Calculations on CuCoAl₂ (I4/mmm) with PBEsol yield an atomic volume of 12.1 Å^3/atom.

Calculations on W₃MoO₁₂ (P4mm) (at 12 GPa) with LDA yield an atomic volume of 12.9 Å^3/atom.

With PET-OMAD-S (machine-learned potential), we obtain for K₂TaVO₆ (Amm2) (-2.25% biaxial strain in the (001) plane) an atomic volume of 11.9 Å^3/atom.

Calculations on Sc₂InHf₂N₅ (R3̄m) (+2% uniaxial strain along [11-20]) with MACE-MPA-0 (machine-learned potential) yield an atomic volume of 13.7 Å^3/atom.

With PBE, we obtain for CoPt3GeSi3 (Pm) an atomic volume of 14.7 Å^3/atom.

With PBE, we obtain for La₂V₂O₉ (C2/m) (at 5 GPa) an atomic volume of 13.1 Å^3/atom.

Calculations on BiSbSe₃ (R3m) (+0.5% biaxial strain in the (0001) plane) with PBE+D3(BJ) yield an atomic volume of 27.3 Å^3/atom.

Calculations on VAlO3 (R-3) (-3% biaxial strain in the (0001) plane) with PBEsol yield an atomic volume of 8.9 Å^3/atom.

Calculations on BAlNSb (Pmm2) (at 6 GPa) with LDA yield an atomic volume of 13.3 Å^3/atom.

With LDA, we obtain for Pb₂TiSnO₆ (P4mm) (remark: doubtful: it relaxed to a cell whose proportions differ from the given one's by over 8%) an atomic volume of 12.7 Å^3/atom.

Calculations on SiZr₂TiO₈ (C2/m) with PBEsol yield an atomic volume of 10.9 Å^3/atom.

Calculations on ZrMoN2 (P-3m1) (+1.5% biaxial strain in the (0001) plane) with PBEsol yield an atomic volume of 11.0 Å^3/atom.

Calculations on ferroelectric LiNbO₃ (+1.2% biaxial strain in the (11-20) plane) with PBE yield an atomic volume of 11.1 Å^3/atom. When unstrained LiNbO3 (R3c) is measured, the volume is 10.62 Å³/atom (293 K, diffraction).

Calculations on ZrSi₂N₄ (Cc) with GFN1-xTB (tight binding) yield an atomic volume of 11.7 Å^3/atom.

Calculations on CdHgS₂ (P4̄m2) (+1% uniaxial strain along [110]) with MACE-MPA-0 (machine-learned potential) yield an atomic volume of 26.7 Å^3/atom.

Calculations on In6AlSb2As5 (Cm) with PBE yield an atomic volume of 30.8 Å^3/atom.

With LDA, we obtain for LaY (P6̄m2) an atomic volume of 31.3 Å^3/atom.

With WC, we obtain for Hf₂TaC₃ (I4/mmm) an atomic volume of 11.8 Å^3/atom.

With MACE-MPA-0 (machine-learned potential), we obtain for Hf₃Si₃N₈ (R3) an atomic volume of 11.6 Å^3/atom.

With PBE+U, we obtain for Ba2CrSO6 (I4/mmm) an atomic volume of 12.7 Å^3/atom.

Calculations on Ta2S5 (I4/mmm) with PBE yield an atomic volume of 34.4 Å^3/atom.

Calculations on CuAu-ordered GaAlN2 (P-4m2) with vdW-DF yield an atomic volume of 11.5 Å^3/atom.

Calculations on Cr₃Ir₂₀C₆ (Fm3̄m) with PBE yield an atomic volume of 12.8 Å^3/atom.

Calculations on L10 PdPt (P4/mmm) with EAM (force field) yield an atomic volume of 14.7 Å^3/atom.

Calculations on Ta3Nb5 (Pmmm) with MACE-MPA-0 (machine-learned potential) yield an atomic volume of 18.3 Å^3/atom.

With optB88-vdW, we obtain for delta′-NbN (P63/mmc) an atomic volume of 11.0 Å^3/atom. Experimentally, it has a volume of 10.55 Å³/atom (diffraction).

Calculations on chalcopyrite ZnSiAs2 (I-42d) (-1% biaxial strain in the (100) plane) with PBEsol+U yield an atomic volume of 20.9 Å^3/atom.

With r2SCAN, we obtain for InGaNSb (Pmc2₁) (+1% uniaxial strain along [001]) an atomic volume of 21.3 Å^3/atom.

Calculations on simple cubic Sb (at 8 GPa) with r²SCAN+D3(BJ) yield an atomic volume of 25.9 Å^3/atom. Measurements on Sb (Pm-3m) at ambient pressure find a volume of 31.55 Å³/atom (diffraction).

Calculations on NaLiMn₂S₄ (Pmm2) (+1% biaxial strain in the (001) plane) with SevenNet-l3i5 (machine-learned potential) (remark: not the ground state) yield an atomic volume of 18.0 Å^3/atom.

Calculations on Sc3CoSi2Ge (Pnma) with PBE yield an atomic volume of 16.9 Å^3/atom.

With PBE, we obtain for SiGe3 (P3m1) (+2% biaxial strain in the (0001) plane) an atomic volume of 23.8 Å^3/atom.